* BiBr3 in C2/m, No. 12: r2SCAN+D4 computed E_g 3.1 eV
* ThRuP in I41md: DFT (r2SCAN) computed E_g 0.0 eV
* LaRh3B2 in P6/mmm, No. 191: r2SCAN+rVV10 computed E_g 0.0 eV [lab value: band gap = 0 eV (CaCu5 type, a metal, no gap)]
* CsSnF3 in Pm-3m, No. 221: hybrid DFT (HSE06) computed E_g 2.3 eV
* Ac2BiI2 in R3m, No. 160: optB86b-vdW computed E_g 0.0 eV
* Chevrel phase InMo6S8: DFT (r2SCAN) computed E_g 0.0 eV
* Li2Er8H8S9 in R-3m, No. 166: hybrid DFT (HSE06) (remark: 4f levels left out) computed E_g 2.5 eV
* Ca3AsN in Im-3, No. 204: DFT (r2SCAN) computed E_g 1.2 eV
* KLaO2 in R-3m, No. 166: hybrid DFT (HSE06) computed E_g 5.2 eV
* LiAgF6 in R-3: DD-RSH-CAM with spin-orbit coupling computed E_g 6.0 eV
* ScNi5 in P6/mmm, No. 191: DFT (r2SCAN) computed E_g 0.0 eV
* CsNa2BaH5 in C2: hybrid DFT (HSE06) computed E_g 4.1 eV
* CsYZnSe3 in Cmcm, No. 63: hybrid DFT (HSE06) computed E_g 3.1 eV [lab value: band gap = 2.41 eV ((010) face, optical)]
* Pd2ZrAl in P63/mmc, No. 194: DFT (r2SCAN) computed E_g 0.0 eV [lab value: Pd2ZrAl (Heusler, Fm-3m): band gap = 0 eV (a metal, no gap)]
* ZrS2Cl2 in P-1, No. 2: an optimally tuned hybrid with spin-orbit coupling computed E_g 3.0 eV
* HfBrCl in P-3m1: HSE06+D3 computed E_g 1.3 eV